## HfTa2NbC4 (space group R3m), (11-20) surface, 7.9 Å film
HSE results
D(E) averaged from about 0.2 eV below to about 0.2 eV above EF: 0.233 states/eV per atom

## tetragonal RuRh4Pt4 (space group I4/mmm, No. 139)
PET-OMat-S (machine-learned potential) results
compression modulus: 245 GPa

## tetragonal Sc4PS4 (space group I4/m, No. 87), (110) slab, film thickness 17.3 Å
GGA-PBEsol results
surface energy σ: 1.1 J/m²

## hexagonal Zr3Ti3Ge2Si (space group P-62m, No. 189)
r²SCAN results
D(E) averaged from about 0.4 eV below to about 0.4 eV above EF: 0.643 states/eV per atom

## trigonal Ba2SH2 (space group P-3m1, No. 164)
GGA-PBEsol results
electron effective mass m*: 0.68 m_e

## tetragonal NbRuCu (space group I4mm, No. 107), Ta-for-Nb substitution, on 1 of 9 sublattice sites
r²SCAN results
cell parameter a: 3.244 angstrom
cell parameter along the c axis: 8.286 angstrom
average bond length at the dopant site (10 nearest neighbors): 2.690 angstrom
relative change in volume per atom: -0.044 %

## NbCo4Ni (space group F-43m), neutral Nb-on-Ni antisite, 24-atom cell
HSE results
remark: doubtful
M_tot per cell: 29.51 μ_B

## cubic Ag (silver) (space group Fm-3m, No. 225), Al on a lattice site, on 1 of 27 sublattice sites
GGA-PBEsol results
remark: doubtful
D(E) averaged from about 0.4 eV below to about 0.4 eV above EF: 0.314 states/eV per atom

## cubic Sc2Ir (space group Fd-3m, No. 227), Ti-for-Sc substitution (6-fold site), on 1 of 16 sublattice sites
GGA-PBEsol results
substitution energy: -0.2 eV

## half-Heusler MgNiSb (space group F-43m), Cd substituting for Mg, 12.5% Cd
PBEsol+DMFT results
highest long-lived on-site d-electron moment in the paramagnetic (PM) phase: 0.055 μ_B
largest instantaneous d-shell magnetic moment: 0.907 μ_B

## hexagonal Ta2NbVN4 (space group P-6m2, No. 187), Fe-for-vanadium substitution, on 1 of 4 sublattice sites
WC results
remark: doubtful: the moment doesn't fit the electron count, so bands are partly filled on this k-mesh
M_tot per cell: 2.871 μ_B
max. atomic spin moment ms: 2.845 μ_B

## V5S4 (space group I4/m), C substituting for S, 1 in 12
r²SCAN results
cell parameter a: 8.880 angstrom
cell parameter along the c axis: 3.150 angstrom
average bond length at the dopant site (6 nearest neighbors): 2.158 angstrom
relative change in volume per atom: -1.677 %

## tetragonal CaPdPtGe2 (space group I-4m2, No. 119), (100) slab, film thickness 4.3 Å
MGGAC results
D(E) averaged from about 0.2 eV below to about 0.2 eV above EF: 0.626 states/eV per atom

## tetragonal NbV3Cr2Co2 (space group I4mm, No. 107)
BEEF-vdW results
D(E) averaged from about 0.4 eV below to about 0.4 eV above EF: 0.973 states/eV per atom
spin polarisation near the Fermi level: 25.69 %
max. atomic spin moment ms: 0.978 μ_B
excess enthalpy over a mechanical mixture of P4/mmm V2CrCo and P4/mmm Nb2CrCo: 23.19 meV per atom

## tetragonal MgLa2Co2 (space group P4/mbm, No. 127)
GGA-PBEsol results
D(E) averaged from about 0.2 eV below to about 0.2 eV above EF: 1.092 states/eV per atom

## rhombohedral Hg4STe3 (space group R3m, No. 160)
r²SCAN results
cell parameter a: 4.547 angstrom
cell parameter along the c axis: 44.45 angstrom

## hexagonal Li2Co3NbO8 (space group P63mc, No. 186), Ni-for-Co substitution, on 1 of 6 sublattice sites
GGA-PBEsol results
computed E_gap (HOMO-LUMO): 0.000 eV

## cubic Sr3InO (space group Pm-3m, No. 221)
HSEsol results
computed Eg: 0.0 eV

## triclinic Nb2AgF12 (space group P-1, No. 2), isolated sheet, 2-layer-thick film
r2SCAN+D3(BJ) results
cleavage energy: 0.2 J/m²

## hexagonal Y2CN2O2 (space group P63/mmc, No. 194), Al-for-C substitution, on 1 of 6 sublattice sites
r2SCAN+rVV10 results
M_tot per cell: 0.955 μ_B
max. atomic spin moment ms: 0.148 μ_B

## NiAuSn2 (space group Pmmn), (100) surface, 5.8 Å film
GGA-PBEsol results
work function Φ: 4.4 eV

## tetragonal CaMg4Pd2 (space group P42/mnm, No. 136), (001) slab, film thickness 6.6 Å
SCAN+rVV10 results
work function Φ: 3.8 eV

## CoTi2S4 (space group C2/m)
MACE-MPA-0 (machine-learned potential) results
volume: 16 Å³ per atom

## monoclinic V2CuGa (space group P21/m, No. 11), (010) slab, film thickness 6.2 Å
r²SCAN results
work function Φ: 4.0 eV

## RhBr3 (rhodium(III) bromide), isolated sheet
r2SCAN+D3(BJ)-ATM results
CBM depth below vacuum: 4.6 eV

## ZrO2 (zirconia), (001) surface slab, thickness ≈ 8 Å, Se substituted for the outermost O
PBE0@PBE results
CBM depth below vacuum: 4.2 eV

## monoclinic W2Mo3S6Se4 (space group Cm, No. 8)
rev-vdW-DF2 results
volume: 19 Å³ per atom

## trigonal Cu6Hf2ZrAs6 (space group P-31m, No. 162)
r²SCAN results
crystal density: 8.337 g/cm³
mean distance to the closest neighbouring atom: 2.465 angstrom
cell parameter a: 6.809 angstrom
cell parameter along the c axis: 6.345 angstrom
average distance d_avg from Hf to the 6 nearest atoms: 2.741 angstrom
average distance d_avg from Zr to the 6 nearest atoms: 2.764 angstrom

## W2N3 (ditungsten trinitride), C-for-N substitution (3-fold site) in a sheet, on 1 of 21 sublattice sites
HSE results
remark: doubtful: the cell isn't fully relaxed
D(E) averaged from about 0.4 eV below to about 0.4 eV above EF: 0.260 states/eV per atom

## tetragonal Fr2SnI4 (space group I4/mmm, No. 139)
GGA-PBEsol results
computed Eg^dir: 0.808 eV

## tetragonal ThCuAsO (space group P4/nmm, No. 129)
r²SCAN results
cell parameter a: 3.964 angstrom
cell parameter along the c axis: 8.466 angstrom
crystal density: 9.648 g/cm³
mean distance to the closest neighbouring atom: 2.442 angstrom
shortest nearest-neighbor distance: 2.403 angstrom
experiment: a = 3.961 Å

## Nb3V2Tl (space group Cmmm)
HSE results
ΔEf: 0.1 eV per atom